rutile SnO2 (space group P42/mnm), +2% biaxial strain in the (001) plane by PBE+D3 → computed direct band gap 0.254 eV [experimental value: unstrained SnO2 (tetragonal, P42/mnm): band gap = 3.6 eV]
rhombohedral RbPt2S3 (space group R-3m, #166), using the KPt2S3 cell parameters by GGA-PBEsol → computed direct band gap 1.139 eV
rhombohedral K6TaNbSe8 (space group R3, #146) by HSE06@PBE → computed direct band gap 2.928 eV
tetragonal Pb2ZrTiO6 (space group I4/m, #87) by r2SCAN0 → computed direct band gap 4.715 eV
trigonal Al2GaP2As (space group P3m1, #156), -1% strain applied along the [11-20] axis by HSE06@PBE → computed direct band gap 2.320 eV
wurtzite AlN, -1.5% strain applied along the [11-20] axis by GLLB-SC → computed direct band gap 6.592 eV [experimental value: unstrained AlN (wurtzite, P63mc): band gap = 6.2 eV (300 K, direct)]
trigonal ScSbTe3 (space group P3m1, #156) by HSE06 hybrid DFT → computed direct band gap 1.435 eV
rhombohedral MgZnO2 (space group R3m, #160), under biaxial strain of -0.75% in the (10-10) plane by GGA-PBEsol → computed direct band gap 1.597 eV [experimental value: MgZnO2 (alloy, P63mc): band gap = 4.5 eV (film)]
Sb4Se3Te3, 2D form, under an in-plane biaxial strain of +4.5% by HSE06@PBE → computed direct band gap 1.305 eV
orthorhombic InAlPAs (space group Pmm2, #25), uniaxial strain ∥ [100]: +2%, transverse dimensions constant by HSE06 hybrid DFT → computed direct band gap 1.772 eV
Cu2H2OS (space group Pm) by HSE06 hybrid DFT → computed direct band gap 1.419 eV
rhombohedral In6WO12 (space group R-3, #148) by HSE06 hybrid DFT → computed direct band gap 3.754 eV
Al3PAs2 (space group P3m1), on the lattice of Ga3PAs2 by HSE06 hybrid DFT → computed direct band gap 2.797 eV
orthorhombic LaInO3 (space group Pnma), +0.75% uniaxial strain along [010] by HSE06@PBE → computed direct band gap 4.015 eV
trigonal LaYSc2O6 (space group P-3m1, #164), under biaxial strain of -0.5% in the (0001) plane by r2SCAN meta-GGA → computed direct band gap 3.703 eV
tetragonal SnGeO4 (space group I41md, #109), +3% (001) biaxial strain, out-of-plane dimension fixed by PBE0 → computed direct band gap 3.105 eV